Simulation summary

gamma-nitrogen by PBEsol+D3(BJ) => theoretical Eg 6.56 eV; vs measured: N2 (Pa-3): optical gap = 8.5 eV (film, 6 K, VUV absorption)
rhombohedral In2Ga3P2Bi3 (space group R3m, No. 160) by WC => theoretical Eg 0.00 eV
monoclinic Se2Cl (space group C2/m, No. 12) by M06-SX => theoretical Eg 1.97 eV
tetragonal PbMg2H6 (space group P4/mmm, No. 123) by EV93 => theoretical Eg 2.00 eV